First-principles data

Calculations on an atomically thin sheet of BN (#187) (3-layer-thick film) with rVV10 yield an ionisation energy of 5.83 eV. Calculations on the (11-20) surface of wurtzite AlN (P63mc) (7.8 Å film) with PBE0@PBE yield an ionisation energy of 6.95 eV. In the lab, AlN (P63mc) shows an ionisation energy of 9.5 eV (air-exposed epitaxial film, unchanged after sputter and anneal, synchrotron ARUPS). With HSE06@PBE, we obtain for a sheet of Janus SnSSe (P3m1) (2 layers) (remark: doubtful) an ionisation energy of 6.83 eV. Calculations on the (11-20) surface of wurtzite CdO (P63mc) (5.5 Å film) with LDA yield an ionisation energy of 6.17 eV. With rev-vdW-DF2, we obtain for the (11-20) surface of CdHgZn3S5 (R3m) (3.9 Å film) an ionisation energy of 5.97 eV. With r²SCAN, we obtain for the (010) surface of Ga2Al2P3As (#8) (5.9 Å thick) an ionisation energy of 5.70 eV. Calculations on the (11-20) surface of PbCdSSe (#160) (8.1 Å thick) with r²SCAN yield an ionisation energy of 5.00 eV. Calculations on an atomically thin sheet of Bi3SbTe6 (#6) (1-layer) with LDA yield an ionisation energy of 5.42 eV. Calculations on an atomically thin sheet of Sb4SeTe5 (#12) (2-layer-thick film) with HSE06@PBE yield an ionisation energy of 4.81 eV. With rVV10, we obtain for an atomically thin sheet of SnSb2Te4 (#166) (2-layer-thick film) an ionisation energy of 4.79 eV. Calculations on the (11-20) surface of alpha-LiGaO2 (5.8 Å thick) with PBEsol yield an ionisation energy of 5.94 eV. Calculations on the (0001) surface of β-Sn3N4 (3.4 Å thick) with PBEsol yield an ionisation energy of 6.14 eV. When Sn3N4 (Fd-3m) is measured, the ionisation energy is 5.9 eV (film). Calculations on the (100) surface of Ga3P2As (#119) (5.8 Å thick) with PBEsol yield an ionisation energy of 5.19 eV. Calculations on a sheet of β-PbO (Pbcm) (1 layer) with LDA yield an ionisation energy of 5.06 eV. With PBEsol, we obtain for the (010) surface of HfTiO4 (P21/m) (7.7 Å film) an ionisation energy of 7.47 eV. Calculations on an atomically thin sheet of alpha-GeSe (2-layer-thick film) with LDA yield an ionisation energy of 4.78 eV. As measured, GeSe (orthorhombic (GeS-type, Pnma)) has an ionisation energy of 5.47 eV (photoemission). Calculations on the (100) surface of Tl2AlInSe4 (#121) (4.0 Å thick) with rev-vdW-DF2 yield an ionisation energy of 5.73 eV. Calculations on an atomically thin sheet of VCrP2Se8 (#5) (1-layer) with r2SCAN+rVV10 yield an ionisation energy of 5.47 eV. Calculations on the (0001) surface of alpha-Ga2O3 (6.7 Å thick) with rev-vdW-DF2 yield an ionisation energy of 7.46 eV. Calculations on the (110) surface of SnSiO4 (#20) (5.1 Å thick) with PBEsol yield an ionisation energy of 8.25 eV. With r²SCAN, we obtain for an atomically thin sheet of Sn2PtSSe5 (#8) (2-layer-thick film) (remark: doubtful) an ionisation energy of 6.16 eV. With PBEsol, we obtain for the (010) surface of SnGeSb2Te5 (Cm) (12.2 Å film) an ionisation energy of 4.52 eV. Calculations on a sheet of beta-InSe (P63/mmc) (1 layer) with revTPSS yield an ionisation energy of 6.10 eV. Calculations on a (110)-oriented slab of SiO2 (approximately 12 Å thick) with LDA yield an ionisation energy of 8.06 eV. Calculations on a sheet of ZrSnSSe3 (Cm) (2 layers) with r2SCAN+rVV10 (remark: doubtful) yield an ionisation energy of 6.29 eV. Calculations on the (11-20) surface of Al2PSb (#156) (4.1 Å thick) with PBE yield an ionisation energy of 5.60 eV. With rSCAN, we obtain for a sheet of GeSnI4 an ionisation energy of 6.07 eV. With rev-vdW-DF2, we obtain for an atomically thin sheet of Mo5Se7Te3 (#8) (2-layer-thick film) (remark: doubtful) an ionisation energy of 5.53 eV. Calculations on the (100) surface of GaAl2P3 (I-4m2) (7.7 Å film) with LDA yield an ionisation energy of 5.67 eV. Calculations on the (110) surface of Li2SiO3 (Cmc21) (14.0 Å film) with HSE06@PBE yield an ionisation energy of 7.04 eV. With PBE, we obtain for the (11-20) surface of CuGaTe2 (#166) (4.0 Å thick) an ionisation energy of 5.17 eV. Calculations on an atomically thin sheet of Sc2Ge2S5 (#164) (1-layer) with LDA yield an ionisation energy of 6.32 eV.